Computed values

| compound | symmetry | method | formation energy [eV/atom] | experiment |
|---|---|---|---|---|
| AlZnAsS | R3m, rhombohedral | r²SCAN | -0.8 | - |
| TiHfO4 | C2/m, monoclinic | r²SCAN | -3.5 | TiHfO4 (orthorhombic alpha-PbO2 type, disordered, Pbcn): formation enthalpy = -2034 kJ/mol (powder, 298 K, oxide-melt solution calorimetry with tabulated oxide enthalpies) |